tetragonal BaLaPt (P4/nmm) by r2SCAN -> volume 34.3 Å³ per atom
monoclinic CH7N7O4 (Pc), +1.2% biaxial strain in the (001) plane by rVV10 -> volume 9.1 Å³ per atom [expt.: unstrained CH7N7O4 (Pc): volume 9.59 Å³/atom (293 K, diffraction)]
Ag2HfSSe2 (C2/m) by WC -> volume 22.3 Å³ per atom
VAsSiO (Pmma) by PBEsol -> volume 13.4 Å³ per atom